compound  space group  case  measured  method  remark  calculated smallest direct gap [eV]
wurtzite ZnO  -  -  band gap 3.3 eV (298 K)  DFT (LDA)  -  0.653
Rb2CaHfSe4  C2/m  (010) surface, 4.0 Å film  -  DFT (PBEsol)  -  2.477
InBPAs (112̄0) surface  P3m1, #156  7.4 Å film  -  vdW-DF-C09  -  1.135
CdO  F4̄3m, #216  -  CdO (rocksalt, Fm-3m): smallest direct gap 2.35 eV (direct optical gap)  rSCAN  doubtful: the gap is so narrow that the bands may be crossed or inverted  0.037
GaAlN2  Cm  (010) surface, 6.3 Å film  -  HSE06@PBE  -  3.449
zircon-type ScPO₄ (110) surface  I4₁/amd, #141  4.7 Å film  -  DFT (PBE)  -  4.227
B1 RbCl  -  -  band gap 8.29 eV  DFT (PBE)  -  4.834
alpha-As₂Te₃  C2/m, #12  -  band gap 1.0 eV (298 K)  HSE06@PBE  -  0.903
Ge4SSeTe2  Cm  (010) surface, 4.0 Å film  -  HSE06@PBE  -  1.292
GaAl2Sb3  Imm2  (010) surface, 19.6 Å film  -  LAK  -  1.518
In₂GaAs₃  I4̄m2, #119  -  -  HSEsol  -  0.519
zinc-blende GaAs (110) surface  -  18.4 Å film  bulk GaAs (cubic, F-43m): band gap 1.42 eV (direct)  HSE06@PBE  -  1.514
GeSb₂S₂Te₂  R3m, #160  -  -  rVV10  -  0.595
ScZnInO₄ (112̄0) surface  R3m, #160  5.1 Å film  -  DFT (PBEsol)  -  1.715
rock-salt ScN (001) surface  -  13.5 Å film  bulk ScN (rock-salt, Fm-3m): smallest direct gap 2.1 eV  DFT (r2SCAN)  -  0.266
In3GaSe4  P21/m  sheet, 1 layer  -  PBE+D3(BJ)  -  1.688
ordered InSe₀.₅S₀.₅  Pmn2₁, #31  -  -  DFT (r2SCAN)  -  1.845
sinoite (Si₂N₂O)  -  (110) surface, 18.9 Å film  -  HSE06@PBE  -  5.391
TiO₂-II (010) surface  -  5.5 Å film  bulk TiO2 (anatase, I41/amd): smallest direct gap 3.5 eV  DFT (PBE)  -  2.795
Tl2CdSnTe4  I-42m  (100) surface, 8.7 Å film  -  PBE0@PBE  -  2.223
alpha-cristobalite-like CO₂ (001) surface  P4₁2₁2, #92  16.9 Å film  -  B3LYP  -  8.082
MgZnO2  C2/m  -  MgZnO2 (alloy, P63mc): band gap 4.5 eV (film)  hybrid DFT (HSE06)  -  4.304
Bi4SSeTe4  C2/m  sheet, 1 layer  -  PBE+D3(BJ)  -  1.240
ScVAs₂Cl₂  Pm, #6  -  -  hybrid DFT (HSE06)  -  1.082
ordered GaTe₀.₂₅Se₀.₇₅  P2/m, #10  freestanding sheet, 2 layers  -  r2SCAN+D3(BJ)  -  1.750
Cu2ClI  Pmc21  (010) surface, 14.0 Å film  -  PBE+D3(BJ)  -  0.946
WMoS3Se  Cm  sheet, 3 layers  -  PBE+D3(BJ)  -  0.922
B20 RuGe  P213  -  band gap 0.15 eV (B20 cubic, ceramic, electrical resistivity)  hybrid DFT (HSE06)  doubtful: the step to a band edge, which was taken from another method's bands, may not hold here  0.644
rutile HfO₂ (001) surface  -  9.6 Å film  bulk HfO2 (phase not stated): smallest direct gap 5.9 eV  hybrid DFT (HSE06)  -  5.420
HfSnS₄  P2/m, #10  freestanding sheet, 2 layers  -  DFT (LDA)  doubtful: the gap is so narrow that the bands may be crossed or inverted  0.849
marcasite-type RuTe₂ (010) surface  -  6.4 Å film  -  DFT (PBEsol)  doubtful: the gap is so narrow that the bands may be crossed or inverted  0.216
CaCl₂  Fm3̄m, #225  -  CaCl2 (Pnnm): band gap 10.5 eV (single crystal, XPS and quantum yield)  DFT (PBE)  -  4.870